Computed values

Formula, Symmetry, Theory, Computed band gap [eV], experiment
Al2W3Ti3, "R32, #155", GGA-PBE, 0.00, -
ordered In0.5Al0.5P, "P3m1, #156", HSE06@PBE, 2.15, "In0.5Al0.5P (zincblende random alloy, F-43m): smallest direct gap = 2.6 eV (film, low-temperature optical absorption)"
A15 W3Si, Pm-3n, DFT-LDA, 0.00, "band gap = 0 eV (A15, a metal, no gap)"
zinc-blende CdS, F-43m, GW (G0W0@PBE), 1.98, "band gap = 2.42 eV (sphalerite, 298 K)"